Calculated properties

According to PET-OMAD-S (machine-learned potential), WMoRu<sub>4</sub>Cu<sub>2</sub> in Amm2 (remark: without LO-TO splitting) has a maximum zone-center phonon frequency (no LO-TO splitting) of 248 1/cm.

According to r2SCAN meta-GGA, Na<sub>4</sub>Se<sub>3</sub>S in P3m1 has an atomic volume of 24 Å³/atom.

According to GGA-PBEsol, Cd<sub>5</sub>S<sub>2</sub>Te<sub>3</sub> in Imm2 has a G<sub>VRH</sub> of 15.26 GPa, a VRH Young's modulus of 41.31 GPa, a Voigt-Reuss-Hill Poisson ratio ν<sub>VRH</sub> of 0.353, a longitudinal sound velocity v<sub>l</sub> (polycrystalline) of 3.471 km/s, a v<sub>t</sub> (polycrystal) of 1.653 km/s and an elastic Debye temperature θ<sub>D</sub> of 178.1 K.

At the GGA-PBEsol level, MgPb<sub>2</sub>S<sub>2</sub>Se in I4/mmm (under an applied pressure of 4 GPa) shows an atomic volume of 23 Å³/atom.

At the PBEsol+DMFT level, Rb2MnSnS4 in I-42m shows a largest persistent d-electron local moment in the paramagnet of 4.802 μ_B and a largest equal-time local magnetic moment of any d shell of 4.823 μ_B.

At the PET-MAD-S 1.6+D3(BJ) (machine-learned potential) level, SbS<sub>2</sub> in C2/m ((001) in-plane biaxial strain of +0.5%) shows a min. optical phonon freq. at Γ (imag. as negative) of 50.33 1/cm.

At the r2SCAN meta-GGA level, ZrPt2Zn in P4/mmm shows an electronic density of states near the Fermi level (within about 0.2 eV) of 0.636 states/eV per atom and an average v<sub>F</sub> of 4.046 10⁵ m/s.

At the DFT-LDA level, CoRh2Pt in I-4m2 (on the lattice of RuRh2Pt) shows a net spin moment of 0.5 μB per atom.

At the MACE-MPA-0 (machine-learned potential) level, MoCr<sub>7</sub> in I4/mmm shows an atomic volume of 12 Å³/atom.

At the PBEsol+D3(BJ)-ATM level, Na<sub>2</sub>LiN<sub>9</sub> in C2/m shows a static dielectric constant ε<sub>0</sub> of 7.

According to DFT-LDA, ZnNbPt<sub>2</sub> in P4/mmm (in the MgNbPt<sub>2</sub> lattice) has a min. optical phonon freq. at Γ (imag. as negative) of 83.29 1/cm.

According to PET-OMAD-S+D3(BJ) (machine-learned potential), Zn<sub>5</sub>Se<sub>4</sub>Te in I-4m2 ((100) in-plane biaxial strain of +1%) has an atomic volume of 23 Å³/atom.

At the PET-OMAD-S (machine-learned potential) level, Hg<sub>3</sub>ZnS<sub>2</sub>Se<sub>2</sub> in Cmm2 shows a G<sub>VRH</sub> of 17.15 GPa, a VRH Young's modulus of 46.76 GPa, a Voigt-Reuss-Hill Poisson ratio ν<sub>VRH</sub> of 0.363, a longitudinal sound velocity v<sub>l</sub> (polycrystalline) of 3.304 km/s, a v<sub>t</sub> (polycrystal) of 1.532 km/s and an elastic Debye temperature θ<sub>D</sub> of 175.1 K.

According to GGA-PBEsol, TaNbW<sub>6</sub> in Cmmm has a bulk modulus of 291 GPa.

At the HISS level, B<sub>4</sub>N<sub>2</sub>PAs in P3m1 (under an applied pressure of 3 GPa) (remark: doubtful) shows a calculated E<sub>g</sub> of 0.6 eV.

Measurements on unstrained SiO2 (P42/mnm) find an optical gap of 8.75 eV (single crystal, 290 K, optical absorption threshold). According to DD-RSH-CAM, alpha-cristobalite SiO<sub>2</sub> in P4<sub>1</sub>2<sub>1</sub>2 ((001) in-plane biaxial strain of -0.5%) has a calculated lowest direct bandgap of 10.84 eV.

According to PET-OMat-S (machine-learned potential), La2PtTe in R-3m (remark: without LO-TO splitting) has a maximum zone-center phonon frequency (no LO-TO splitting) of 135 1/cm.

According to r2SCAN+rVV10, ZnMnO<sub>3</sub> in R-3 has an atomic volume of 10 Å³/atom.

At the PET-OMAD-S (machine-learned potential) level, V<sub>6</sub>C<sub>5</sub> in C2/m (in the Nb<sub>6</sub>C<sub>5</sub> lattice) (remark: without LO-TO splitting) shows a maximum zone-center phonon frequency (no LO-TO splitting) of 737 1/cm.

According to GGA-PBEsol, Fe<sub>2</sub>Ni<sub>2</sub>Tl in R-3m has a min. optical phonon freq. at Γ (imag. as negative) of 134.3 1/cm.

According to rSCAN, LiSrZnF6 in P312 (+1.5% biaxial strain in the (0001) plane, other dimensions held) has a calculated E<sub>g</sub> of 0.0 eV.

According to HSE06 hybrid DFT, TiCu<sub>2</sub> in Cmcm (remark: doubtful: it includes the strain energy of another functional's geometry) has a formation energy from the elements of -0.1 eV per atom.

At the GGA-PBEsol level, Sr<sub>2</sub>AlBiO<sub>6</sub> in I4/m shows a formation energy from the elements of -2.4 eV per atom.

At the TM level, CaYPd<sub>4</sub>Zn<sub>2</sub> in P-6m2 shows a formation energy from the elements of -0.6 eV per atom.